YKC4 (space group No. 12), (010)-oriented surface, thickness t = 7.7 Å by DFT-PBE => VBM depth below vacuum 5.71 eV
SnPtS4 (space group P2/m), sheet, 1 layer by HSE06@PBE => VBM depth below vacuum 6.69 eV
Ta2O5 (space group Pmmn), (010) surface, 19.7 Å film by DFT (LDA) => VBM depth below vacuum 5.97 eV
zinc-blende GaP (space group F-43m), (110) surface, 5.8 Å film by PBE+D4 => VBM depth below vacuum 5.33 eV; vs measured: ionisation energy = 6.01 eV ((110) face)
mercuric telluride (space group No. 154), (10-10)-oriented surface, thickness t = 17.8 Å by HSE06@PBE => VBM depth below vacuum 5.40 eV; vs measured: HgTe (F-43m): ionisation energy = 5.5 eV (photoelectric threshold)
monoclinic HfO2 (space group P21/c), (001) surface, 10.6 Å film by DFT (LDA) => VBM depth below vacuum 7.55 eV
PbSiAs2 (space group R3m), sheet, 1 layer by r2SCAN+D3(BJ) (remark: doubtful) => VBM depth below vacuum 3.92 eV
BiSbTe3 (space group R3m), sheet, 1 layer by DFT (LDA) => VBM depth below vacuum 5.31 eV
Sc3InN4 (space group C2/m), (010) surface, 8.1 Å film by DFT-PBE => VBM depth below vacuum 3.77 eV
SnGeS2Se2 (space group Pm), sheet, 2 layers by DFT (LDA) (remark: doubtful) => VBM depth below vacuum 5.90 eV
stishovite (silicon dioxide), (100)-oriented surface, thickness t = 8.5 Å by r2SCAN+D3(BJ) => VBM depth below vacuum 9.12 eV; vs measured: SiO2 (amorphous): ionisation energy = 9.4 eV
MgZn4O5 (space group I-4), (100) surface, 10.8 Å film by DFT-r2SCAN => VBM depth below vacuum 6.18 eV